DFT (LDA) predicts that chalcopyrite CuInS2 has a formation energy of -0.59 eV per atom. Measurements on CuInS2 (I-42d) find a formation enthalpy of -222 kJ/mol, or -0.574 eV per atom (give or take 0.034, from 902 to 1,110 K, by Knudsen-cell mass spectrometry). optB88-vdW gives SnTeSe4 (C2/m, no. 12) a formation energy of -0.14 eV per atom. DFT (r2SCAN) gives W6SiAs (Pm-3, no. 200) a formation energy of 0.18 eV per atom. PET-OMat-S (machine-learned potential) gives MgSe2 (C2/m) a formation energy of -0.74 eV per atom. OFR2 gives In2AlGa3P4Sb2 (Cm) (remark: doubtful: it includes the strain energy of another functional's geometry) a formation energy of -0.24 eV per atom. DFT (r2SCAN) gives CsAlSe3 (Cc) a formation energy of -1.10 eV per atom. r2SCAN+D3(BJ) predicts that Nb4S5Se3 (Cm, no. 8) has a formation energy of -1.17 eV per atom. SCAN+rVV10 predicts that In2SeBr2Cl2 (Fmmm, no. 69) has a formation energy of -0.65 eV per atom. MACE-MPA-0 (machine-learned potential) gives Cd4SSeTe2 (R3m, no. 160) a formation energy of -0.53 eV per atom. DFT (LDA) predicts that Cd3S2Se (Pmn2_1, no. 31) has a formation energy of -0.62 eV per atom. DFT (r2SCAN) gives Ti2Ni2GeSi (R3m, no. 160) a formation energy of -0.79 eV per atom. rMS-RPBEl predicts that SrMg5P4 (P-3m1, no. 164) has a formation energy of -0.84 eV per atom. DFT (r2SCAN) gives Rh3PtGa2 (P-3m1, no. 164) a formation energy of -0.48 eV per atom. DFT (PBEsol) predicts that ZnCrF6 (R-3) has a formation energy of -2.39 eV per atom. DFT (r2SCAN) gives TiZr2Si2 (P4/mbm) a formation energy of -0.90 eV per atom. vdW-DF-C09 predicts that Ni10SnGe (C2/m, no. 12) (remark: doubtful: it includes the strain energy of another functional's geometry) has a formation energy of -0.10 eV per atom. DFT (r2SCAN) predicts that tetragonal perovskite SrHfO3 has a formation energy of -3.65 eV per atom. Experiment gives SrHfO3 (monoclinic) a formation enthalpy of -3.6972 eV/atom (298 K). BEEF-vdW gives MgBiO3 (R-3) a formation energy of -1.70 eV per atom. PET-OMat-S (machine-learned potential) gives TaNbAl6 (P4/mmm, no. 123) a formation energy of 0.09 eV per atom. mBEEF gives V4ZnC2Sb (P-6m2, no. 187) (remark: doubtful: it includes the strain energy of another functional's geometry) a formation energy of -0.32 eV per atom. OFR2 gives BaSr2Mg (P4/mmm, no. 123) a formation energy of -0.01 eV per atom. DFT (r2SCAN) predicts that ScLiS2 (R-3m, no. 166) has a formation energy of -1.85 eV per atom. vdW-DF3-opt1 gives Bi4Se4I3Cl (Cm, no. 8) (remark: doubtful: it includes the strain energy of another functional's geometry) a formation energy of -0.62 eV per atom. DFT (r2SCAN) predicts that Ag2CdGeS2TeSe (P1) has a formation energy of -0.36 eV per atom. DFT (LDA) gives Ba2SrSb2 (P-3m1, no. 164) a formation energy of -1.04 eV per atom. PET-MAD-S 1.6 (machine-learned potential) gives KAlS2 (I-4m2, no. 119) a formation energy of -1.48 eV per atom. OFR2 gives Hf2ZrIn3 (Cmmm, no. 65) a formation energy of -0.29 eV per atom. optB86b-vdW gives ScPdPtSn (F-43m, no. 216) a formation energy of -0.94 eV per atom. DFT (r2SCAN) gives Co3NiCu8 (P-3m1) a formation energy of 0.08 eV per atom. DFT (r2SCAN) gives Ga4NSb2As (I-42m) a formation energy of -0.15 eV per atom. DFT (r2SCAN) predicts that BaPdTe (I4_1md, no. 109) has a formation energy of -1.35 eV per atom. DFT (r2SCAN) gives VZr2TiN4 (Cmmm) (remark: doubtful) a formation energy of -1.73 eV per atom.